DFT results

formula & symmetry & functional & volume [Å³ per atom] & experiment \\
\hline
vanadium & Fd-3m & GGA-PBEsol & 13.3 & V (Im-3m): volume = 13.83 Å³/atom (298 K, diffraction) \\
Sr2AsBr & I41/amd & HSE & 33.0 & - \\